La$_{7}$LuCu$_{16}$O$_{32}$ (space group C2, monoclinic); HSE06 hybrid DFT; ΔH$_{f}$ -1.7 eV/atom
Tb$_{2}$RuAl$_{4}$Si$_{2}$ (space group I4/mmm, tetragonal); r2SCAN meta-GGA; ΔH$_{f}$ -0.7 eV/atom
In$_{7}$Te$_{10}$ (space group R32, rhombohedral); r2SCAN meta-GGA; ΔH$_{f}$ -0.5 eV/atom
Th2Zn17-type Y$_{2}$Fe$_{17}$; r2SCAN meta-GGA; ΔH$_{f}$ 0.0 eV/atom
Tm$_{2}$NpO$_{6}$ (space group P4$_{2}$/mnm, tetragonal); r2SCAN meta-GGA; ΔH$_{f}$ -3.6 eV/atom
GaHf$_{3}$N$_{2}$ (space group P6$_{3}$/mmc, hexagonal); r2SCANh; ΔH$_{f}$ -1.4 eV/atom
Ge$_{2}$Te$_{3}$ (space group C2/m, monoclinic); r2SCAN+D4; ΔH$_{f}$ 0.0 eV/atom
ordered BaZn$_{2}$Sn$_{0.5}$Si$_{1.5}$ (space group P4mm, tetragonal); r2SCAN meta-GGA; ΔH$_{f}$ -0.4 eV/atom
Ag$_{2}$ZnSnTe$_{3}$S (space group Cm, monoclinic); HSEsol; ΔH$_{f}$ -0.3 eV/atom
Zr$_{8}$NbSi$_{7}$O$_{32}$ (space group I$\bar{4}$, tetragonal); PBE0; ΔH$_{f}$ -3.2 eV/atom
ordered W$_{0.2}$Mo$_{0.8}$ (space group C2/m, monoclinic); r2SCAN meta-GGA; ΔH$_{f}$ 0.0 eV/atom
MoZn3 (space group Pm-3m); DFT (PBEsol); ΔH$_{f}$ -0.1 eV/atom
ThZrC$_{2}$ (space group R$\bar{3}$m, rhombohedral); r2SCAN meta-GGA; ΔH$_{f}$ -0.6 eV/atom
Pd5Te6 (space group C2/m); r2SCAN+rVV10; ΔH$_{f}$ -0.3 eV/atom
La$_{4}$HfN$_{5}$ (space group I4, tetragonal); r2SCAN meta-GGA; ΔH$_{f}$ -1.6 eV/atom
YCo$_{3}$ (space group Cmcm, orthorhombic); r2SCAN meta-GGA; ΔH$_{f}$ -0.1 eV/atom
In$_{3}$WO$_{7}$ (space group Cmcm, orthorhombic); r2SCAN meta-GGA; ΔH$_{f}$ -1.9 eV/atom
Sc$_{4}$GeS$_{3}$ (space group I4/mmm, tetragonal); r2SCAN meta-GGA; ΔH$_{f}$ -1.9 eV/atom
CrFe$_{3}$B$_{2}$ (space group Fmm2, orthorhombic); r2SCAN meta-GGA; ΔH$_{f}$ -0.2 eV/atom
YbNi2 (space group Fd-3m); r2SCAN meta-GGA; ΔH$_{f}$ -0.3 eV/atom; vs measured: formation enthalpy -96.01 kJ/mol (Knudsen effusion vapour pressures)
Cu$_{16}$Cd$_{7}$GaO$_{32}$ (space group C2, monoclinic), without spin polarization; r2SCAN+U; ΔH$_{f}$ -0.9 eV/atom
Mg$_{3}$Zn$_{12}$SiTe$_{16}$ (space group I$\bar{4}$m2, tetragonal); r2SCAN meta-GGA; ΔH$_{f}$ -0.6 eV/atom
MnVO$_{4}$ (space group Cmcm, orthorhombic); r2SCAN+U; ΔH$_{f}$ -2.2 eV/atom
BaNi$_{3}$V$_{2}$O$_{8}$(OH)$_{2}$ (space group R$\bar{3}$m, rhombohedral); r2SCAN+U; ΔH$_{f}$ -2.0 eV/atom
LuCo$_{3}$NiB (space group P6/mmm, hexagonal); r2SCAN+rVV10; ΔH$_{f}$ -0.3 eV/atom
SnB2S4 (space group Cccm); r2SCAN+rVV10; ΔH$_{f}$ -0.5 eV/atom
Dy$_{2}$CoSi$_{2}$ (space group C2/m, monoclinic); r2SCAN meta-GGA; ΔH$_{f}$ -0.8 eV/atom
nickel(II) perchlorate (space group R$\bar{3}$, rhombohedral); r2SCAN+U; ΔH$_{f}$ -0.2 eV/atom
Rh$_{7}$Bi$_{4}$S$_{4}$ (space group C2/m, monoclinic); r2SCAN meta-GGA; ΔH$_{f}$ -0.4 eV/atom
CaPtAl2 (space group Cmcm); r2SCAN meta-GGA; ΔH$_{f}$ -0.9 eV/atom
Ag$_{24}$P$_{36}$H (space group C2/m, monoclinic); r2SCAN meta-GGA; ΔH$_{f}$ 0.0 eV/atom
ZrMoMn (space group Imma, orthorhombic); r2SCAN meta-GGA; ΔH$_{f}$ -0.1 eV/atom